Calculated properties

SbBP2 (space group P3m1)
functional: r2SCAN
remark: doubtful: it includes the strain energy of another functional's geometry
ΔE_f: 0.30 eV per atom

GaB3N2P2 (space group Pmm2)
functional: rVV10
ΔE_f: -0.10 eV per atom

CsGeClI2 (space group Pmm2)
functional: PET-MAD-S 1.6 (machine-learned potential)
ΔE_f: -1.23 eV per atom

Sn2SSe (space group R-3m)
functional: PBEsol
ΔE_f: -0.45 eV per atom

Hf2PbCaO6 (space group P4/mmm)
functional: PBE
remark: doubtful: it includes the strain energy of another functional's geometry
ΔE_f: -2.95 eV per atom

AlB2-type Al2Th
functional: PBEsol
ΔE_f: -0.43 eV per atom
expt.: formation enthalpy -0.485 eV/atom (298 K, direct synthesis calorimetry)

In4Ga3As7 (space group R3m)
functional: PBE+D3
remark: doubtful: it includes the strain energy of another functional's geometry
ΔE_f: -0.29 eV per atom

NiCoFe (space group P3m1)
functional: r2SCAN
remark: doubtful: it includes the strain energy of another functional's geometry
ΔE_f: 0.03 eV per atom